DFT results

| Formula | Symmetry | System | Method | Remark | Result | experimental value |
|---|---|---|---|---|---|---|
| CsKCa2Bi2 | P4mm | - | PBEsol | - | V/N 42.0 Å³ per atom | - |
| C$_{3}$H$_{6}$N$_{6}$O$_{5}$ | P2$_{1}$/c | at 6 GPa | r²SCAN+D3(BJ) | without LO-TO splitting | highest-frequency Γ mode without LO–TO splitting 3610 cm⁻¹ | - |
| V$_{2}$Nb$_{5}$ | R$\bar{3}$m | - | r2SCAN | - | mass per unit volume 8.048 g cm⁻³; average distance from each atom to its closest neighbor 2.700 angstrom; lattice parameter a 4.568 angstrom; unit cell dimension c 19.41 angstrom; V-site bond length averaged over the 8 nearest neighbours 2.762 angstrom | - |
| Ir4Cu3Al | I4/mmm | - | PET-OMAD-S (machine-learned potential) | - | E$_{form}$ -0.02 eV/atom | - |
| Ag4SnTe4 | I-42m | - | r2SCAN | - | D(E) averaged from about 0.2 eV below to about 0.2 eV above E$_{F}$ 0.458 states/eV per atom | - |
| In$_{2}$Sc$_{2}$YN$_{5}$ | R3m | +0.5% uniaxial strain along [0001] | r2SCAN | - | m$_{e}$* 0.42 m_e | - |
| tetragonal HfSrO$_{3}$ | - | +0.75% uniaxial strain along [110] | PBEsol | doubtful | hole effective mass (harmonic mean over directions) 2.353 m_e | - |
| AlScCs$_{2}$F$_{4}$Cl$_{4}$ | I4/mmm | - | SG4 | - | E$_{form}$ -2.65 eV/atom | - |
| NiCu$_{3}$V$_{12}$ | I4/mmm | on the lattice of Ti12Cu3Ni | HSE12s | - | calculated bandgap energy 0.00 eV | - |
| Zn$_{5}$Co$_{4}$Fe | P4/mmm | - | OFR2 | - | D(E) averaged from about 0.2 eV below to about 0.2 eV above E$_{F}$ 0.903 states/eV per atom; spin polarization near E$_{F}$ -70.36 %; maximum local spin moment 2.436 μ_B | - |
| full-Heusler GaCo$_{2}$Fe | - | at 6 GPa | PBEsol+DMFT | - | calculated bandgap energy 0.00 eV | GaCo2Fe (Fm-3m) at ambient pressure: band gap 0 eV (metallic, no gap) |
| GaBiAg$_{2}$Se$_{4}$ | P1 | P1 order | r2SCAN | - | mass per unit volume 7.437 g cm⁻³; average distance from each atom to its closest neighbor 2.691 angstrom; lattice parameter a 6.835 angstrom; cell length b 8.010 angstrom; unit cell dimension c 8.032 angstrom | - |